DFT results

formula & symmetry & system & functional & remark & result & experimental value \\
\hline
RbCaInP2 & P-4m2, #115 & - & PBE0@PBE & - & calculated energy gap 2.23 eV & - \\
rhombohedral antimony & - & +2.4% strain along [0001], no Poisson relaxation & PBEsol & - & strain energy 2.816 meV atom⁻¹; σ (uniaxial, tension positive) 1.240 GPa & - \\
TaNbMo3Mn & R3m, #160 & - & MACE-MPA-0 (machine-learned potential) & - & elastic stiffness constant C44 52.34 GPa & - \\
TaVH & Cm, #8 & - & r2SCAN & - & density of states N(E) averaged over approximately E_F ± 0.2 eV 0.594 states/eV per atom; ⟨v_F⟩ 4.639 10⁵ m/s & - \\
Ni3Fe & I4/mmm, #139 & - & MACE-MPA-0 (machine-learned potential) & - & mean atomic volume 11.2 Å^3/atom & Ni3Fe (Pm-3m): volume 11.14 Å³/atom (diffraction) \\
In6AlAs5Sb2 & Cm, #8 & - & PBE+D3 & doubtful: it includes the strain energy of another functional's geometry & heat of formation -0.22 eV/atom & - \\
Ga2S2Se & Imm2, #44 & - & PET-MAD-S 1.6 (machine-learned potential) & - & min. optical phonon freq. at Γ (imag. as negative) 56.22 cm-1 & - \\
HfZr2CN2 & I4mm, #107 & ε_biax = +0.8% in the (001) plane & PBEsol & - & density of states N(E) averaged over approximately E_F ± 0.2 eV 0.272 states/eV per atom & - \\
wurtzite BP & P63mc & at 5 GPa & LDA & - & volumetric strain -2.662 % & - \\
CdInAlO4 & R3m, #160 & - & PBEsol & - & m_e* 0.22 m_0 & - \\
InAs & Pa-3 & - & PET-OMAD-S (machine-learned potential) & - & G_H 25.36 GPa; Hill Young's modulus E_H 65.54 GPa; elastic stiffness constant C11 85.71 GPa; elastic stiffness constant C12 35.95 GPa; elastic stiffness constant C44 25.68 GPa; Hill-averaged Poisson ratio 0.292 & InAs (F-43m): shear modulus 30.5 GPa (isotropic average), Young's modulus 76 GPa (polycrystal), Poisson's ratio 0.3 \\
NiAs-type MoN & P63/mmc & -0.8% biaxial strain in the (10-10) plane & PET-OMat-S (machine-learned potential) & - & strain energy 2.625 meV atom⁻¹; average in-plane stress (tensile positive) -5.405 GPa & - \\
V3As2O8 & P-1, #2 & - & PBE+U & - & a-axis lattice constant 5.258 Å; cell length b 5.416 Å; lattice parameter c 6.224 Å & - \\
Eu3La3Ga2O10 & Fmm2, #42 & - & r2SCAN & - & net magnetization 1.22 μ_B/atom & - \\
Ga2B2N3As & Pmm2, #25 & P = 2 GPa & r²SCAN+rVV10 & - & m_e* 0.28 m_0 & - \\
ZrWC2 & R-3m, #166 & - & LDA & - & mean atomic volume 11.1 Å^3/atom & - \\